Crystal; Symmetry; Case; expt.; Theory; Remark; Volume per atom [A^3/atom]
Pd2Ge; P4/nmm; -; -; PET-OMat-S (machine-learned potential); -; 16
orthorhombic Ag2Se (silver selenide); Cmcm, orthorhombic; -; Ag2Se (P212121): volume 19.86 Å³/atom (290 K, diffraction); HSE06; -; 24
cubic Ba2SrMg; F-43m, cubic; -; -; rMS-RPBEl; -; 50
trigonal B2NP; P3m1, trigonal; at 8 GPa; -; PET-OMAD-S (machine-learned potential); -; 8
D019 Ni3Sn; -; biaxially strained by +0.8% in the (10-10) plane; unstrained Ni3Sn (P63/mmc): volume 12.89 Å³/atom (diffraction); SevenNet-l3i5 (machine-learned potential); -; 13
cubic ZrVCr4; F-43m, cubic; -; -; PBEsol; -; 13
orthorhombic SeO2 (selenium dioxide); Fdd2, orthorhombic; -; SeO2 (P42/mbc): volume 14.75 Å³/atom (286 K, diffraction); PET-OMAD-S+D3(BJ) (machine-learned potential); -; 13
rock-salt gallium telluride; -; uniaxial [111] strain of -1%; unstrained GaTe (C2/m): volume 29.94 Å³/atom (diffraction); rMS-RPBEl; -; 25
tetragonal Hf2Pd; I4/mmm, tetragonal; -; volume 19.48 Å³/atom (diffraction); LAK; -; 20
trigonal K2AlO2F; P-3m1, trigonal; -; -; HSE06; -; 13
tetragonal Ag4IrCu; I422, tetragonal; -; -; HSE06; -; 17
rhombohedral Ge4C; R3m, rhombohedral; -; -; r2SCAN+SOC; -; 18
rhombohedral ZrN (zirconium nitride); R3m, rhombohedral; -; ZrN (Fm-3m): volume 11.99 Å³/atom (diffraction); CHGNet 0.3.0 (machine-learned potential); -; 12
trigonal SnTe2 (tin ditelluride); P-3m1, trigonal; -; -; SCAN+rVV10; doubtful: it relaxed to a cell whose proportions differ from the given one's by over 8%; 30
tetragonal Mg3BN3 (magnesium boron nitride); P4/mmm, tetragonal; at 8 GPa; Mg3BN3 (P63/mmc) at ambient pressure: volume 12.46 Å³/atom (diffraction); PBEsol; -; 10
orthorhombic PbCd2S3; Imm2, orthorhombic; uniaxial [001] strain of +4.5%; -; MACE-MPA-0 (machine-learned potential); -; 29